Relaxed structures from a DFT study of Pd on Li's site in LiTaO3 (R3c)

They can include metastable forms and reference structures, such as a clean host or a free molecule. Learned potentials proposed many of the starting structures, and made any amorphous part.

A periodic cell (Li37O114PdTa38, charge +1, atomic moments summing to 1.9 μB), relaxed in r2SCAN:
190
Lattice="7.706 10.3812 4.6005 12.8434 -1.483 -4.6005 -5.1374 11.8642 -4.6005" pbc="T T T"
Pd 7.707 10.382 -9.046
O 8.367 8.912 -7.502
O 6.103 10.544 -7.501
O 8.649 11.689 -7.501
Li 5.124 8.886 -6.869
Li 10.293 8.89 -6.863
Li 7.702 13.363 -6.863
Ta 10.288 5.929 -6.169
Ta 2.562 10.37 -6.169
Ta 10.271 14.84 -6.169
Ta 7.707 10.38 -6.112
O 12.202 3.032 -5.232
O 9.276 4.61 -5.216
O 6.79 5.725 -5.224
O 11.927 5.732 -5.216
O 4.499 7.465 -5.222
O 9.631 7.467 -5.228
O 1.571 9.051 -5.215
O 6.716 9.05 -5.205
O 11.838 9.06 -5.221
O -0.906 10.165 -5.231
O 4.221 10.174 -5.227
O 9.356 10.188 -5.206
O 1.925 11.909 -5.218
O 7.051 11.907 -5.207
O 12.199 11.915 -5.224
O 4.134 13.503 -5.223
O 9.271 13.504 -5.226
O 6.786 14.618 -5.222
O 11.921 14.625 -5.218
O 9.624 16.361 -5.217
O 11.826 17.948 -5.229
Li 10.281 2.975 -4.569
Li 2.571 7.41 -4.563
Li 7.711 7.404 -4.553
Li 12.848 7.417 -4.563
Li 0.008 11.854 -4.569
Li 5.128 11.864 -4.553
Li 10.282 11.871 -4.553
Li 7.703 16.313 -4.563
Li 12.833 16.311 -4.569
Ta 10.21 0.035 -3.889
Ta 7.714 4.449 -3.882
Ta 12.846 4.447 -3.873
Ta -0.002 8.895 -3.873
Ta 5.125 8.896 -3.866
Ta 10.282 8.887 -3.866
Ta 2.566 13.338 -3.882
Ta -2.506 13.384 -3.89
Ta 7.711 13.357 -3.866
Ta 12.838 13.352 -3.881
Ta 15.414 17.722 -3.889
Ta 10.274 17.798 -3.873
O 8.603 -0.188 -2.921
O 5.78 1.533 -2.925
O 10.923 1.525 -2.923
O 3.568 3.124 -2.919
O 8.71 3.123 -2.922
O 13.852 3.122 -2.922
O 6.057 4.247 -2.926
O 11.197 4.236 -2.921
O 3.214 5.984 -2.926
O 8.35 5.98 -2.923
O 13.49 5.979 -2.922
O 1.002 7.574 -2.92
O 6.138 7.578 -2.916
O 11.278 7.566 -2.919
O -1.654 8.688 -2.923
O 3.482 8.695 -2.921
O 8.629 8.689 -2.921
O 13.761 8.69 -2.926
O 0.639 10.431 -2.922
O 5.779 10.429 -2.922
O 10.919 10.426 -2.919
O 16.061 10.427 -2.921
O -1.571 12.025 -2.921
O 3.572 12.025 -2.921
O 8.71 12.026 -2.919
O 13.843 12.02 -2.925
O 0.919 13.141 -2.923
O 6.062 13.142 -2.918
O 11.197 13.14 -2.922
O 16.332 13.138 -2.925
O -1.896 14.89 -2.921
O 3.218 14.877 -2.927
O 8.358 14.883 -2.921
O 13.49 14.88 -2.924
O 16.411 16.443 -2.919
O 1.006 16.473 -2.923
O 6.143 16.47 -2.924
O 11.282 16.477 -2.919
O 3.49 17.594 -2.92
O 8.627 17.591 -2.922
O 13.768 17.594 -2.923
O 10.919 19.334 -2.924
Li 7.693 1.492 -2.254
Li -0.001 5.946 -2.268
Li 5.136 5.937 -2.267
Li 10.273 5.926 -2.266
Li 15.399 5.922 -2.268
Li 2.565 10.383 -2.266
Li 7.706 10.379 -2.259
Li 12.838 10.375 -2.267
Li 0.015 14.834 -2.254
Li 5.143 14.827 -2.267
Li 10.279 14.83 -2.266
Li 15.409 14.812 -2.255
Li 7.719 19.271 -2.268
Ta 0.025 3.013 -1.616
Ta 5.153 2.981 -1.595
Ta 10.275 2.959 -1.578
Ta 2.565 7.413 -1.575
Ta 7.705 7.414 -1.574
Ta 12.847 7.41 -1.575
Ta 17.928 7.41 -1.616
Ta -0.003 11.866 -1.578
Ta 5.139 11.864 -1.574
Ta 10.276 11.861 -1.574
Ta 15.392 11.867 -1.595
Ta 2.576 16.291 -1.595
Ta 7.709 16.316 -1.575
Ta 12.849 16.315 -1.578
Ta 5.168 20.717 -1.616
O 2.01 0.067 -0.679
O 19.486 10.604 -0.681
O 1.624 20.472 -0.679
O 4.154 1.652 -0.612
O 1.642 2.761 -0.613
O 6.79 2.76 -0.626
O 4.489 4.498 -0.629
O 9.628 4.493 -0.622
O 1.565 6.092 -0.619
O 6.701 6.089 -0.623
O 11.84 6.086 -0.625
O 4.214 7.206 -0.626
O 9.355 7.204 -0.621
O 14.493 7.206 -0.621
O 7.067 8.946 -0.619
O 12.205 8.944 -0.627
O 17.34 8.94 -0.614
O 1.922 8.951 -0.627
O 4.132 10.542 -0.619
O 9.271 10.543 -0.617
O 14.412 10.536 -0.627
O 1.647 11.663 -0.621
O 6.784 11.654 -0.618
O 11.927 11.656 -0.624
O 17.043 11.67 -0.612
O 4.494 13.4 -0.626
O 9.635 13.398 -0.622
O 14.766 13.398 -0.627
O 1.566 14.986 -0.624
O 6.705 14.994 -0.625
O 11.848 14.988 -0.62
O 4.221 16.111 -0.629
O 9.36 16.108 -0.626
O 1.924 17.824 -0.613
O 7.065 17.846 -0.621
O 4.139 19.443 -0.613
Li 7.702 4.448 0.031
Li 2.569 4.461 0.036
Li 5.138 8.895 0.017
Li 10.278 8.897 0.017
Li 15.403 8.889 0.035
Li 2.573 13.35 0.03
Li 7.706 13.347 0.016
Li 12.846 13.341 0.031
Li 5.151 17.79 0.035
Ta 5.132 5.925 0.716
Ta 10.269 5.913 0.711
Ta 2.556 10.394 0.711
Ta 7.706 10.38 0.727
Ta 12.851 10.378 0.716
Ta 5.135 14.837 0.716
Ta 10.293 14.834 0.71
O 3.486 5.724 1.68
O 5.766 7.465 1.66
O 10.936 7.452 1.667
O 3.554 9.049 1.669
O 8.712 9.055 1.682
O 13.85 9.055 1.682
O 6.055 10.173 1.68
O 11.203 10.159 1.66
O 8.352 11.916 1.68
O 6.15 13.521 1.661
O 8.628 14.643 1.667
O 5.782 16.366 1.679
Li 7.685 7.426 2.323
Li 10.277 11.84 2.312
Li 5.161 11.875 2.321

A periodic cell (Li37O114PdTa38, charge +3), relaxed in r2SCAN with forces of up to 0.16 eV/Å left:
190
Lattice="7.706 10.3812 4.6005 12.8434 -1.483 -4.6005 -5.1374 11.8642 -4.6005" pbc="T T T"
Pd 7.707 10.381 -8.926
O 8.356 9.005 -7.636
O 6.19 10.508 -7.636
O 8.574 11.632 -7.636
Li 5.122 8.866 -6.9
Li 10.309 8.899 -6.899
Li 7.687 13.375 -6.898
Ta 10.301 5.944 -6.18
Ta 2.567 10.352 -6.18
Ta 10.252 14.845 -6.18
Ta 7.707 10.381 -6.055
O 9.623 7.49 -5.265
O 4.245 10.169 -5.265
O 9.254 13.486 -5.264
O 12.202 2.995 -5.233
O 9.273 4.623 -5.238
O 6.79 5.719 -5.24
O 11.926 5.726 -5.225
O 4.502 7.468 -5.243
O 6.729 9.028 -5.234
O 1.566 9.055 -5.225
O 11.834 9.062 -5.242
O -0.938 10.182 -5.233
O 9.368 10.211 -5.236
O 1.938 11.905 -5.239
O 7.025 11.906 -5.236
O 12.204 11.919 -5.24
O 4.128 13.506 -5.239
O 6.786 14.615 -5.243
O 11.91 14.616 -5.239
O 9.629 16.364 -5.226
O 11.858 17.968 -5.232
Li 10.285 3.006 -4.593
Li 2.568 7.408 -4.577
Li 7.717 7.388 -4.558
Li 12.85 7.416 -4.577
Li 0.032 11.833 -4.594
Li 5.111 11.867 -4.558
Li 10.293 11.884 -4.558
Li 7.702 16.316 -4.577
Li 12.803 16.3 -4.593
Ta 10.169 0.094 -3.966
Ta -2.433 13.391 -3.966
Ta 15.383 17.657 -3.966
Ta 12.848 4.444 -3.88
Ta 7.731 4.451 -3.905
Ta -0.006 8.896 -3.88
Ta 5.11 8.891 -3.873
Ta 10.294 8.877 -3.872
Ta 2.558 13.323 -3.904
Ta 7.714 13.374 -3.872
Ta 12.828 13.367 -3.904
Ta 10.276 17.801 -3.88
O 8.64 -0.197 -2.932
O 5.78 1.534 -2.94
O 10.928 1.514 -2.95
O 3.572 3.131 -2.938
O 8.713 3.115 -2.947
O 13.855 3.113 -2.942
O 6.058 4.247 -2.938
O 11.194 4.228 -2.94
O 3.212 5.988 -2.938
O 8.35 5.977 -2.937
O 13.487 5.971 -2.928
O 0.995 7.581 -2.927
O 6.138 7.58 -2.938
O 11.282 7.561 -2.932
O -1.663 8.691 -2.942
O 3.475 8.695 -2.934
O 8.631 8.688 -2.946
O 13.758 8.687 -2.937
O 0.634 10.438 -2.941
O 5.777 10.428 -2.947
O 10.917 10.425 -2.939
O 16.052 10.427 -2.94
O -1.585 12.026 -2.948
O 3.569 12.026 -2.936
O 8.711 12.029 -2.945
O 13.842 12.021 -2.937
O 0.91 13.143 -2.948
O 6.064 13.141 -2.939
O 11.199 13.142 -2.937
O 16.331 13.137 -2.939
O -1.923 14.863 -2.933
O 3.218 14.876 -2.939
O 8.361 14.889 -2.934
O 13.495 14.887 -2.949
O 1.007 16.473 -2.938
O 6.148 16.47 -2.936
O 11.291 16.478 -2.939
O 16.401 16.479 -2.931
O 3.494 17.587 -2.939
O 8.635 17.593 -2.928
O 13.775 17.605 -2.949
O 10.926 19.341 -2.943
Li 7.693 1.489 -2.264
Li -0.005 5.946 -2.284
Li 5.136 5.947 -2.277
Li 10.275 5.923 -2.283
Li 15.401 5.919 -2.284
Li 2.562 10.383 -2.283
Li 7.706 10.38 -2.278
Li 12.829 10.371 -2.277
Li 0.012 14.837 -2.264
Li 5.152 14.821 -2.277
Li 10.281 14.833 -2.283
Li 15.412 14.814 -2.264
Li 7.722 19.275 -2.284
Ta 0.047 3.018 -1.651
Ta 17.913 7.428 -1.651
Ta 5.16 20.695 -1.651
Ta 5.168 3.009 -1.636
Ta 10.274 2.953 -1.596
Ta 2.56 7.407 -1.58
Ta 7.707 7.418 -1.593
Ta 12.855 7.41 -1.58
Ta -0.008 11.87 -1.596
Ta 5.141 11.86 -1.593
Ta 10.271 11.862 -1.593
Ta 15.36 11.867 -1.636
Ta 2.592 16.265 -1.636
Ta 7.705 16.324 -1.58
Ta 12.855 16.317 -1.596
O 4.135 1.602 -0.669
O 1.662 2.751 -0.652
O 17.337 8.963 -0.653
O 17.095 11.678 -0.67
O 1.89 17.864 -0.67
O 4.122 19.431 -0.651
O 1.815 0.026 -0.639
O 6.775 2.753 -0.639
O 4.491 4.485 -0.627
O 9.626 4.488 -0.637
O 1.553 6.087 -0.637
O 6.693 6.099 -0.635
O 11.84 6.088 -0.633
O 4.209 7.207 -0.624
O 9.354 7.199 -0.635
O 14.503 7.199 -0.638
O 1.923 8.95 -0.635
O 7.066 8.948 -0.643
O 12.206 8.94 -0.624
O 4.128 10.546 -0.634
O 9.27 10.543 -0.642
O 14.422 10.544 -0.626
O 19.622 10.457 -0.639
O 11.923 11.644 -0.637
O 1.644 11.667 -0.636
O 6.786 11.654 -0.643
O 4.506 13.402 -0.637
O 9.64 13.399 -0.635
O 14.779 13.389 -0.64
O 1.567 15.002 -0.638
O 6.707 14.998 -0.622
O 11.852 14.99 -0.635
O 4.209 16.115 -0.627
O 9.359 16.107 -0.634
O 7.065 17.859 -0.639
O 1.684 20.662 -0.639
Li 2.564 4.471 0.018
Li 7.693 4.451 0.002
Li 5.143 8.902 -0.011
Li 10.268 8.898 -0.011
Li 15.396 8.881 0.018
Li 7.71 13.34 -0.011
Li 12.849 13.332 0.002
Li 2.579 13.357 0.002
Li 5.161 17.788 0.019
Ta 5.136 5.932 0.712
Ta 10.269 5.9 0.685
Ta 2.544 10.4 0.685
Ta 7.706 10.381 0.699
Ta 12.843 10.379 0.713
Ta 5.138 14.831 0.713
Ta 10.304 14.84 0.684
O 8.714 9.053 1.647
O 6.052 10.172 1.646
O 8.352 11.92 1.645
O 3.487 5.709 1.671
O 5.784 7.464 1.685
O 10.923 7.452 1.667
O 3.56 9.061 1.669
O 13.862 9.064 1.672
O 11.194 10.176 1.686
O 6.14 13.505 1.687
O 8.635 14.632 1.667
O 5.769 16.372 1.67
Li 7.721 7.424 2.232
Li 5.138 11.844 2.235
Li 10.258 11.872 2.232

A periodic cell (Li37O114PdTa38, charge -1), relaxed in r2SCAN:
190
Lattice="7.706 10.3812 4.6005 12.8434 -1.483 -4.6005 -5.1374 11.8642 -4.6005" pbc="T T T"
O 6.131 10.53 -7.458
O 8.676 11.705 -7.396
O 8.417 8.856 -7.315
Li 5.152 8.88 -6.858
Li 10.318 8.893 -6.789
Li 7.708 13.364 -6.832
Ta 10.256 5.929 -6.18
Ta 2.575 10.384 -6.175
Ta 7.728 10.38 -6.171
Ta 10.278 14.836 -6.163
O 11.781 17.936 -5.251
O 12.199 3.023 -5.227
O 9.278 4.589 -5.218
O 6.803 5.725 -5.216
O 11.921 5.716 -5.219
O 4.502 7.467 -5.222
O 9.651 7.451 -5.184
O 1.563 9.063 -5.222
O 6.701 9.074 -5.179
O 11.841 9.061 -5.213
O -0.96 10.136 -5.21
O 4.21 10.173 -5.204
O 9.362 10.186 -5.159
O 1.92 11.914 -5.225
O 7.065 11.907 -5.178
O 12.193 11.915 -5.218
O 4.15 13.485 -5.217
O 9.28 13.516 -5.199
O 6.79 14.615 -5.213
O 11.926 14.64 -5.203
O 9.61 16.36 -5.21
Li 10.278 2.947 -4.559
Li 2.569 7.418 -4.564
Li 7.713 7.422 -4.568
Li 12.83 7.405 -4.566
Li -0.034 11.86 -4.572
Li 7.701 16.301 -4.55
Li 12.873 16.338 -4.557
Li 5.145 11.852 -4.549
Li 10.278 11.869 -4.545
Ta 10.307 -0.029 -3.862
Ta 7.718 4.446 -3.875
Ta 12.838 4.451 -3.884
Ta -0.015 8.906 -3.888
Ta 5.148 8.894 -3.872
Ta 10.275 8.904 -3.856
Ta 2.575 13.346 -3.875
Ta 7.705 13.334 -3.867
Ta 12.847 13.346 -3.872
Ta 10.266 17.792 -3.87
Ta 15.485 17.866 -3.892
Ta -2.58 13.388 -3.841
O 8.634 -0.215 -2.923
O 5.774 1.524 -2.903
O 10.929 1.517 -2.913
O 3.582 3.119 -2.903
O 8.718 3.114 -2.918
O 13.848 3.132 -2.912
O 11.198 4.232 -2.916
O 6.073 4.258 -2.927
O 3.218 5.983 -2.921
O 8.362 5.978 -2.92
O 13.486 5.983 -2.923
O 1.005 7.576 -2.927
O 6.143 7.564 -2.912
O 11.279 7.567 -2.906
O -1.637 8.686 -2.895
O 3.487 8.692 -2.92
O 8.631 8.692 -2.903
O 13.753 8.694 -2.924
O 0.637 10.436 -2.922
O 5.784 10.424 -2.904
O 10.938 10.426 -2.892
O 16.057 10.419 -2.917
O -1.58 12.03 -2.896
O 3.577 12.016 -2.917
O 8.715 12.022 -2.902
O 13.845 12.018 -2.917
O 0.93 13.14 -2.911
O 6.062 13.141 -2.895
O 11.196 13.139 -2.916
O 16.337 13.13 -2.913
O -1.89 14.913 -2.905
O 3.224 14.859 -2.918
O 8.359 14.875 -2.914
O 13.494 14.868 -2.91
O 1.001 16.474 -2.914
O 6.142 16.459 -2.915
O 11.288 16.481 -2.919
O 16.432 16.463 -2.912
O 3.482 17.562 -2.933
O 8.62 17.59 -2.911
O 13.814 17.575 -2.908
O 10.926 19.322 -2.918
Li 7.713 1.473 -2.268
Li 0.002 5.94 -2.267
Li 5.137 5.933 -2.262
Li 10.278 5.921 -2.257
Li 15.377 5.908 -2.258
Li 2.563 10.378 -2.277
Li 0.013 14.833 -2.259
Li 5.136 14.822 -2.251
Li 10.289 14.833 -2.257
Li 15.422 14.835 -2.276
Li 7.709 10.378 -2.248
Li 12.85 10.379 -2.246
Li 7.692 19.281 -2.247
Ta 0.018 2.983 -1.581
Ta 5.169 2.97 -1.559
Ta 10.277 2.952 -1.572
Ta 2.56 7.423 -1.585
Ta 7.711 7.406 -1.571
Ta 12.839 7.407 -1.573
Ta 17.886 7.404 -1.631
Ta -0.014 11.871 -1.587
Ta 5.138 11.853 -1.568
Ta 10.283 11.862 -1.565
Ta 15.415 11.858 -1.562
Ta 2.568 16.306 -1.559
Ta 7.715 16.297 -1.57
Ta 12.876 16.33 -1.589
Ta 5.065 20.723 -1.578
O 2.276 0.228 -0.739
O 1.638 2.792 -0.572
O 6.84 2.78 -0.63
O 4.496 4.528 -0.642
O 9.638 4.484 -0.62
O 1.567 6.094 -0.62
O 6.712 6.089 -0.61
O 11.845 6.081 -0.611
O 4.209 7.212 -0.629
O 9.364 7.189 -0.625
O 14.484 7.216 -0.61
O 7.064 8.945 -0.629
O 12.203 8.946 -0.632
O 17.343 8.934 -0.616
O 1.907 8.956 -0.632
O 4.126 10.531 -0.617
O 14.407 10.53 -0.62
O 9.267 10.553 -0.609
O 19.5 10.602 -0.635
O 6.784 11.638 -0.602
O 17.045 11.646 -0.603
O 1.645 11.665 -0.62
O 11.929 11.665 -0.604
O 4.491 13.378 -0.605
O 9.641 13.396 -0.609
O 14.767 13.391 -0.615
O 1.56 14.966 -0.622
O 6.711 14.974 -0.615
O 11.854 14.999 -0.616
O 4.23 16.073 -0.625
O 9.364 16.101 -0.618
O 1.95 17.791 -0.585
O 7.07 17.82 -0.604
O 4.194 19.274 -0.628
O 1.497 20.34 -0.63
O 4.245 1.736 -0.496
Li 2.578 4.47 0.048
Li 5.137 8.888 0.007
Li 10.279 8.891 0.033
Li 2.569 13.348 0.047
Li 7.715 13.334 0.042
Li 12.853 13.352 0.047
Li 7.724 4.452 0.055
Li 15.413 8.902 0.052
Li 5.159 17.728 0.06
Ta 5.123 5.919 0.715
Ta 10.279 5.921 0.732
Ta 2.538 10.399 0.703
Ta 7.703 10.36 0.742
Ta 12.838 10.369 0.731
Ta 5.142 14.819 0.729
Ta 10.304 14.828 0.722
O 5.758 7.468 1.642
O 8.727 8.953 1.563
O 11.191 10.114 1.634
O 3.48 5.733 1.682
O 10.92 7.442 1.691
O 3.519 9.03 1.663
O 13.85 9.051 1.684
O 6.027 10.156 1.653
O 8.369 11.903 1.682
O 6.156 13.499 1.673
O 8.642 14.625 1.682
O 5.789 16.352 1.677
Li 7.659 7.339 2.283
Li 10.313 11.831 2.266
Li 5.139 11.877 2.349
Pd 8.006 10.043 4.033

A periodic cell (Li37O114PdTa38, atomic moments summing to 1 μB), relaxed in r2SCAN with forces of up to 0.11 eV/Å left:
190
Lattice="7.706 10.3812 4.6005 12.8434 -1.483 -4.6005 -5.1374 11.8642 -4.6005" pbc="T T T"
O 8.397 8.929 -7.485
O 6.134 10.561 -7.501
O 8.732 11.815 -7.24
Li 5.14 8.898 -6.854
Li 10.293 8.885 -6.844
Li 7.688 13.415 -6.804
Ta 10.277 5.93 -6.173
Ta 2.564 10.372 -6.173
Ta 10.281 14.826 -6.178
Ta 7.716 10.414 -6.145
O 12.2 3.041 -5.235
O 9.276 4.607 -5.219
O 6.79 5.727 -5.222
O 11.925 5.733 -5.219
O 4.498 7.464 -5.219
O 9.631 7.46 -5.214
O 1.571 9.05 -5.218
O 6.704 9.072 -5.209
O 11.836 9.059 -5.217
O -0.901 10.16 -5.238
O 4.216 10.177 -5.221
O 9.343 10.161 -5.177
O 1.919 11.908 -5.221
O 7.031 11.901 -5.16
O 12.188 11.914 -5.224
O 4.133 13.498 -5.222
O 9.278 13.54 -5.181
O 6.783 14.611 -5.222
O 11.929 14.629 -5.221
O 9.626 16.358 -5.221
O 11.799 17.938 -5.238
Li 10.278 2.97 -4.567
Li 2.574 7.413 -4.563
Li 7.706 7.419 -4.56
Li 12.842 7.417 -4.564
Pd -5.042 11.893 -4.567
Li -0.017 11.87 -4.565
Li 10.266 11.861 -4.582
Li 7.707 16.305 -4.565
Li 12.843 16.317 -4.568
Li 5.121 11.864 -4.541
Ta 10.237 0.016 -3.886
Ta 7.702 4.452 -3.876
Ta 12.846 4.451 -3.879
Ta -0.005 8.898 -3.877
Ta 5.142 8.902 -3.875
Ta 10.274 8.892 -3.865
Ta 2.561 13.339 -3.881
Ta 7.702 13.349 -3.859
Ta 12.837 13.349 -3.883
Ta 10.273 17.791 -3.881
Ta 15.419 17.778 -3.875
Ta -2.614 13.364 -3.845
O 8.61 -0.194 -2.922
O 5.777 1.531 -2.918
O 10.923 1.528 -2.921
O 3.569 3.123 -2.915
O 8.709 3.123 -2.921
O 13.849 3.135 -2.91
O 6.058 4.249 -2.927
O 11.198 4.239 -2.921
O 3.215 5.982 -2.928
O 8.354 5.979 -2.918
O 13.489 5.984 -2.926
O 1.003 7.575 -2.926
O 6.142 7.578 -2.916
O 11.275 7.564 -2.915
O -1.65 8.691 -2.922
O 3.489 8.694 -2.924
O 8.629 8.689 -2.908
O 13.756 8.693 -2.925
O 0.635 10.431 -2.922
O 5.78 10.43 -2.91
O 10.921 10.425 -2.91
O 16.057 10.427 -2.922
O -1.588 12.026 -2.917
O 3.571 12.022 -2.919
O 8.706 12.028 -2.907
O 13.84 12.022 -2.924
O 0.917 13.139 -2.921
O 11.198 13.142 -2.918
O 16.332 13.142 -2.922
O 6.054 13.152 -2.897
O -1.9 14.904 -2.932
O 3.22 14.869 -2.928
O 8.348 14.883 -2.912
O 13.489 14.878 -2.924
O 1.004 16.476 -2.919
O 6.139 16.47 -2.921
O 11.281 16.476 -2.917
O 16.415 16.455 -2.919
O 3.488 17.591 -2.916
O 8.623 17.588 -2.923
O 13.778 17.602 -2.903
O 10.92 19.329 -2.922
Li 7.694 1.488 -2.258
Li -0.001 5.95 -2.266
Li 5.137 5.933 -2.269
Li 10.274 5.925 -2.264
Li 15.392 5.919 -2.264
Li 2.563 10.381 -2.268
Li 7.705 10.379 -2.253
Li 12.84 10.378 -2.267
Li 0.003 14.831 -2.271
Li 5.136 14.829 -2.26
Li 10.275 14.83 -2.267
Li 15.41 14.824 -2.262
Li 7.722 19.269 -2.268
Ta 0.021 3.011 -1.613
Ta 5.136 2.961 -1.566
Ta 10.271 2.954 -1.582
Ta 2.569 7.418 -1.582
Ta 7.704 7.412 -1.572
Ta 12.841 7.409 -1.578
Ta 17.931 7.396 -1.611
Ta -0.015 11.867 -1.585
Ta 5.134 11.864 -1.57
Ta 10.279 11.862 -1.575
Ta 15.398 11.87 -1.59
Ta 2.568 16.293 -1.582
Ta 7.711 16.314 -1.575
Ta 12.849 16.317 -1.58
Ta 5.169 20.716 -1.624
O 2.104 0.106 -0.708
O 19.467 10.634 -0.692
O 1.551 20.34 -0.68
O 4.157 1.689 -0.572
O 1.631 2.774 -0.589
O 6.797 2.764 -0.624
O 4.49 4.512 -0.637
O 9.627 4.491 -0.621
O 1.571 6.095 -0.619
O 6.705 6.085 -0.623
O 11.841 6.083 -0.622
O 4.216 7.209 -0.633
O 9.355 7.205 -0.618
O 14.484 7.21 -0.616
O 7.069 8.947 -0.614
O 12.202 8.946 -0.632
O 17.343 8.931 -0.607
O 1.918 8.95 -0.631
O 4.129 10.541 -0.615
O 9.272 10.547 -0.612
O 14.412 10.533 -0.63
O 1.637 11.658 -0.622
O 6.78 11.654 -0.608
O 11.931 11.661 -0.623
O 17.035 11.669 -0.609
O 4.486 13.396 -0.617
O 9.635 13.398 -0.621
O 14.763 13.399 -0.626
O 1.565 14.971 -0.626
O 6.704 14.994 -0.623
O 11.848 14.989 -0.619
O 4.228 16.103 -0.634
O 9.36 16.11 -0.624
O 1.946 17.789 -0.579
O 7.058 17.845 -0.621
O 4.141 19.448 -0.611
Li 7.703 4.446 0.039
Li 2.58 4.455 0.047
Li 5.136 8.896 0.021
Li 10.278 8.898 0.016
Li 15.409 8.889 0.036
Li 2.566 13.341 0.035
Li 7.707 13.349 0.021
Li 12.847 13.346 0.043
Li 5.138 17.792 0.039
Ta 5.127 5.922 0.712
Ta 10.265 5.908 0.711
Ta 2.553 10.387 0.713
Ta 7.703 10.383 0.736
Ta 12.855 10.38 0.713
Ta 5.133 14.839 0.714
Ta 10.294 14.83 0.713
O 5.76 7.468 1.635
O 11.206 10.154 1.643
O 3.485 5.734 1.68
O 10.941 7.449 1.662
O 3.543 9.042 1.664
O 8.709 9.052 1.684
O 13.852 9.053 1.677
O 6.054 10.171 1.69
O 8.36 11.915 1.684
O 6.152 13.522 1.653
O 8.628 14.647 1.666
O 5.784 16.366 1.679
Li 7.665 7.409 2.342
Li 10.301 11.837 2.348
Li 5.154 11.884 2.325
